First-principles data

According to PBEsol, manganese niobate (C2/m, no. 12) has a computed bandgap energy of 0.87 eV.
At the PBEsol level, LaPd2B2C (I4/mmm) shows a computed bandgap energy of 0.00 eV. Experimentally, it has a band gap of 0 eV (LuNi2B2C type, a metal, no gap).
According to MS1, LaAlSb2S6 (R3m) has a computed bandgap energy of 1.19 eV.
According to rev-vdW-DF2, rhombohedral graphite (carbon) (at 2 GPa) has a computed bandgap energy of 0.00 eV. Measurements on C (diamond, Fd-3m) at ambient pressure find a band gap of 5.47 eV.
At the LAK level, Au₂MgTa (P4/mmm, no. 123) shows a computed bandgap energy of 0.00 eV.
At the HSE06 level, AgS₂Y (I4₁/amd, no. 141) shows a computed bandgap energy of 1.72 eV.
At the rMS-RPBEl level, Al₃Pd₅ (Cmmm, no. 65) shows a computed bandgap energy of 0.00 eV.
According to optB88-vdW, Ag₂LiNbSSe₃ (Cm, no. 8) has a computed bandgap energy of 1.21 eV.
According to HSE06, BaO₇SrV₂ (C2, no. 5) has a computed bandgap energy of 4.93 eV.
According to PBEsol, BiNa₂Te₄Y (P2/m, no. 10) has a computed bandgap energy of 1.38 eV.
At the HSEsol level, CaSnO3 (R-3) shows a computed bandgap energy of 4.68 eV. Measurements on it find a band gap of 4.4 eV (powder, optical absorption).
According to mBEEF, Ca₂O₃Sr (P3̄m1, no. 164) has a computed bandgap energy of 4.22 eV.